DFT results

We ran LDA on Mg2PrCu9 (P63/mmc) and found that its volume is 13.7 Å³ per atom.
We ran PBEsol on Ni3Cu3Sn2 (No. 38) and found that its volume is 13.1 Å³ per atom.
We ran rigid-ion Morse (force field) on Mg2ZnO3 (No. 156) (biaxial ε∥ = -1.6%, (0001) plane) and found that its volume is 11.8 Å³ per atom.
We ran PBE on TaNb2C3 (P-3m1) and found that its volume is 11.3 Å³ per atom.
We ran PBEsol on TaO2 (Pa-3) and found that its volume is 10.6 Å³ per atom. As measured, TaO2 (I41/a) has a volume of 11.31 Å³/atom (diffraction).
When HfGe2TiO8 (No. 25) is calculated with PET-OMat-S+D3(BJ) (machine-learned potential), the volume is 11.2 Å³ per atom.
We ran LDA on cinnabar (HgS) (biaxial ε∥ = -1%, (0001) plane) and found that its volume is 21.5 Å³ per atom. Experimentally, unstrained HgS (P3221) has a volume of 23.55 Å³/atom (diffraction).
We ran SevenNet-l3i5 (machine-learned potential) on Ag2S (No. 63) and found that its volume is 22.4 Å³ per atom. When Ag2S (P21/c) is measured, the volume is 17.97 Å³/atom (diffraction).
We ran PBE+D3(BJ) on WSnS2Se2 (Cm) and found that its volume is 21.8 Å³ per atom.
When Ga3NAsSb (P3m1) is calculated with PBEsol, the volume is 20.5 Å³ per atom.
We ran LDA on La3Si2 (No. 127) (biaxial ε∥ = -0.8%, (001) plane) and found that its volume is 25.9 Å³ per atom.
We ran PBEsol on L21 MnFe2Al (remark: not the ground state) and found that its volume is 11.0 Å³ per atom.
When InGaN2 (P3m1) is calculated with PBEsol, the volume is 13.4 Å³ per atom.
When VMoN2 (No. 187) (biaxial ε∥ = -1%, (0001) plane) is calculated with MACE-MPA-0 (machine-learned potential), the volume is 9.4 Å³ per atom.
When PbSiGe2 (No. 115) is calculated with LDA, the volume is 25.2 Å³ per atom.
We ran PBEsol on Mg3SiGe2N6 (P31m) (P31m order with 67% unlike pairs) and found that its volume is 11.6 Å³ per atom.
We ran r²SCAN on Cs2PbSnBr6 (Fm-3m) (-0.8% uniaxial strain along [001]) and found that its volume is 40.5 Å³ per atom.
We ran GFN1-xTB (tight binding) on Sn3Ge5 (P-43m) and found that its volume is 27.1 Å³ per atom.
We ran r²SCAN+rVV10 on VPt2S6 (No. 12) and found that its volume is 18.4 Å³ per atom.
We ran PBE+U on Na2FeC2O6 (No. 148) and found that its volume is 11.2 Å³ per atom.
We ran PBE on K2SbNbO6 (No. 225) and found that its volume is 13.3 Å³ per atom.
When Mn2PI (No. 156) is calculated with rev-vdW-DF2, the volume is 23.1 Å³ per atom.
We ran r²SCAN on WGeSi (No. 8) (-3% uniaxial deformation along [010]) and found that its volume is 14.0 Å³ per atom.
We ran PBE on Zr3TiN4 (No. 166) and found that its volume is 11.5 Å³ per atom.
We ran vdW-DF-cx on Sn3TeSSe4 (No. 8) and found that its volume is 26.8 Å³ per atom.
When YSc2InN4 (No. 119) (biaxial ε∥ = +1.2%, (110) plane) is calculated with PBE, the volume is 13.0 Å³ per atom.
We ran r²SCAN on CdGa2S4 (No. 227) (+1.2% uniaxial deformation along [001]) and found that its volume is 20.2 Å³ per atom. Experimentally, unstrained CdGa2S4 (I-4) has a volume of 22.37 Å³/atom (diffraction).
When Ca2PbF6 (No. 164) (biaxial ε∥ = +0.5%, (11-20) plane) is calculated with PBE, the volume is 15.3 Å³ per atom.
We ran PBE on Al6Se7 (P21/m) and found that its volume is 21.7 Å³ per atom.
When SrAl2TiO6 (No. 123) is calculated with PBEsol, the volume is 9.8 Å³ per atom.
We ran SevenNet-0 (machine-learned potential) on ScB2N3 (Cm) (+0.5% biaxial strain in the (001) plane) and found that its volume is 8.6 Å³ per atom.
When CsCl-type RuAl (biaxial ε∥ = -1.5%, (001) plane) is calculated with r²SCAN, the volume is 13.0 Å³ per atom. Measurements on unstrained RuAl (Pm-3m) find a volume of 13.39 Å³/atom (diffraction).